[r²SCAN+D3(BJ)] GaB3N2P2 [Cm], Zn substituting for Ga (3-fold site), 1 in 4 (remark: doubtful: a label or description may not fit the structure that was computed): cell length a = 11.97 Å, b lattice parameter = 2.891 Å, unit-cell parameter c = 10.14 Å
[r²SCAN] hexagonal Ti4AlGeC2 [P-6m2], arsenic incorporated on the germanium sublattice, 1 in 4: cell length a = 3.079 Å, unit-cell parameter c = 13.24 Å, doped-site bond distance d_avg, averaged over the 12 nearest neighbours = 2.900 Å, lattice volume change on a per-atom basis = -0.064 %
[r²SCAN] orthorhombic copper selenophosphate (Cu3PSe4) [Pmn21], tin incorporated on the selenium sublattice (site 2 of 3), 1 in 16: cell length a = 7.569 Å, b lattice parameter = 6.758 Å, unit-cell parameter c = 6.475 Å, doped-site bond distance d_avg, averaged over the 4 nearest neighbours = 2.565 Å, lattice volume change on a per-atom basis = 1.488 %
[GGA-PBEsol] WMoRh2Co4 [Amm2], Fe substituting for Mo, 1 in 4: cell length a = 4.135 Å, b lattice parameter = 5.201 Å, unit-cell parameter c = 8.988 Å, doped-site bond distance d_avg, averaged over the 12 nearest neighbours = 2.570 Å, lattice volume change on a per-atom basis = -0.517 %
[HSE] double perovskite Ba2YSbO6 [Fm-3m]: cell length a = 8.414 Å [expt.: a = 8.403 Å]
[r²SCAN] orthorhombic ordered W0.75Mo0.25Si2 [Cmmm]: cell length a = 6.427 Å, b lattice parameter = 15.61 Å, unit-cell parameter c = 3.210 Å
[r²SCAN] Sr8AuP5 [I-4]: cell length a = 9.347 Å, unit-cell parameter c = 9.250 Å
[r²SCAN] cubic Ti2MoRh [Fm-3m]: cell length a = 6.219 Å, D_calc = 8.133 g cm⁻³, mean NN distance = 2.693 Å, avg. distance from Rh to its 8 NNs = 2.693 Å
[r²SCAN] orthorhombic Rh3In [Pmmn]: cell length a = 4.543 Å, b lattice parameter = 5.593 Å, unit-cell parameter c = 4.759 Å, D_calc = 11.63 g cm⁻³, mean NN distance = 2.718 Å, shortest interatomic distance = 2.706 Å
[r²SCAN] tetragonal Rh4CuAl5 [P4/mmm], cobalt incorporated on the rhodium sublattice (site 2 of 2), 1 in 16: cell length a = 2.957 Å, unit-cell parameter c = 14.95 Å, doped-site bond distance d_avg, averaged over the 8 nearest neighbours = 2.533 Å, lattice volume change on a per-atom basis = -0.666 %
[r²SCAN] Au [Im-3m], Sc substituting for Au, 1 in 32: cell length a = 3.282 Å, doped-site bond distance d_avg, averaged over the 8 nearest neighbours = 2.853 Å, lattice volume change on a per-atom basis = 0.384 %
[HSE] monoclinic InGa3Al2As6 [C2]: cell length a = 12.84 Å, b lattice parameter = 5.749 Å, unit-cell parameter c = 8.142 Å, D_calc = 4.817 g cm⁻³, mean NN distance = 2.472 Å, β (conventional cell) = 108.3 °
[r²SCAN] monoclinic HfTi2Sb [P21/m]: cell length a = 3.937 Å, b lattice parameter = 3.941 Å, unit-cell parameter c = 10.24 Å, D_calc = 8.434 g cm⁻³, mean NN distance = 2.840 Å, avg. distance from Sb to its 9 NNs = 2.897 Å
[r²SCAN] monoclinic CuSn2GaO4 [C2/m]: cell length a = 11.81 Å, b lattice parameter = 3.233 Å, unit-cell parameter c = 6.101 Å
[HSE] hexagonal YGaO3 [P63cm], tantalum incorporated on the gallium sublattice, 1 in 6: cell length a = 6.187 Å, unit-cell parameter c = 11.46 Å, doped-site bond distance d_avg, averaged over the 5 nearest neighbours = 1.941 Å, lattice volume change on a per-atom basis = 3.028 %
[r²SCAN] tetragonal MgSc2Pd3 [P4/mmm]: cell length a = 3.306 Å, unit-cell parameter c = 9.447 Å, D_calc = 6.971 g cm⁻³, mean NN distance = 2.811 Å, shortest interatomic distance = 2.799 Å
[r²SCAN] monoclinic ordered Hg0.375Zn0.625S0.5Te0.5 [Pm], chlorine incorporated on the tellurium sublattice (site 4 of 4), 1 in 8: cell length a = 7.303 Å, b lattice parameter = 4.178 Å, unit-cell parameter c = 14.12 Å, doped-site bond distance d_avg, averaged over the 4 nearest neighbours = 2.843 Å, lattice volume change on a per-atom basis = 1.038 %
[r²SCAN] hexagonal ordered Nb2Co3Si0.5Ge0.5 [P-6m2]: cell length a = 4.836 Å, unit-cell parameter c = 15.10 Å, D_calc = 8.972 g cm⁻³, mean NN distance = 2.471 Å, avg. distance from Si to its 6 NNs = 2.340 Å
[HSE] BaWO4 [C2/c], Pd substituting for W, 1 in 4: cell length a = 5.637 Å, unit-cell parameter c = 12.80 Å, doped-site bond distance d_avg, averaged over the 4 nearest neighbours = 1.792 Å, lattice volume change on a per-atom basis = -0.074 %
[r²SCAN] monoclinic Pt2ZnSi2 [C2/m], germanium incorporated on the silicon sublattice, 25% Ge: cell length a = 5.535 Å, b lattice parameter = 6.875 Å, unit-cell parameter c = 4.523 Å, doped-site bond distance d_avg, averaged over the 7 nearest neighbours = 2.593 Å, lattice volume change on a per-atom basis = 1.974 %
[GGA-PBEsol] tetragonal LiCd2AlSe4 [I-4]: cell length a = 5.845 Å, unit-cell parameter c = 11.79 Å
[r²SCAN] orthorhombic BaPtNiAl5 [Imm2]: cell length a = 4.131 Å, b lattice parameter = 7.206 Å, unit-cell parameter c = 10.31 Å, D_calc = 5.689 g cm⁻³, mean NN distance = 2.541 Å, shortest interatomic distance = 2.259 Å
[r²SCAN] In7P4As3 [P1]: cell length a = 4.239 Å, b lattice parameter = 9.468 Å, unit-cell parameter c = 10.37 Å
[r²SCAN] hexagonal Ta2BP [P63/mmc]: cell length a = 3.336 Å, unit-cell parameter c = 11.59 Å
[r²SCAN] gupeiite (triiron silicide), vanadium incorporated on the silicon sublattice, 1 in 8 (remark: doubtful): cell length a = 5.640 Å, doped-site bond distance d_avg, averaged over the 8 nearest neighbours = 2.447 Å, lattice volume change on a per-atom basis = 1.000 %
[r²SCAN] monoclinic AgTl3Te2 [P21/c]: cell length a = 11.22 Å, b lattice parameter = 7.653 Å, unit-cell parameter c = 9.910 Å
[GGA-PBEsol] orthorhombic KGa [Pnma]: cell length a = 9.895 Å, b lattice parameter = 4.463 Å, unit-cell parameter c = 6.368 Å, D_calc = 2.570 g cm⁻³, mean NN distance = 2.955 Å, shortest interatomic distance = 2.411 Å
[r²SCAN] Y8CP3S4 [R-3m], Bi substituting for Y (next to 1 C, 2 P and 3 S), 1 in 16: cell length a = 7.850 Å, unit-cell parameter c = 19.42 Å, doped-site bond distance d_avg, averaged over the 6 nearest neighbours = 2.896 Å, lattice volume change on a per-atom basis = 1.207 %
[HSE] rhombohedral KSrBr3 [R-3], selenium incorporated on the bromine sublattice, 4.17% Se: cell length a = 7.971 Å, unit-cell parameter c = 21.95 Å, doped-site bond distance d_avg, averaged over the 4 nearest neighbours = 3.266 Å, lattice volume change on a per-atom basis = 0.363 %
[r²SCAN+rVV10] NbCr2Se6 [C2/m]: cell length a = 13.40 Å, b lattice parameter = 3.541 Å, unit-cell parameter c = 8.424 Å
[r²SCAN] cubic barium tin oxide [Pm-3m], titanium incorporated on the barium sublattice, 1 in 7: cell length a = 4.150 Å, lattice volume change on a per-atom basis = 1.365 %
[r²SCAN] tetragonal LaYPd5Ga2 [P4/mmm]: cell length a = 4.255 Å, unit-cell parameter c = 9.205 Å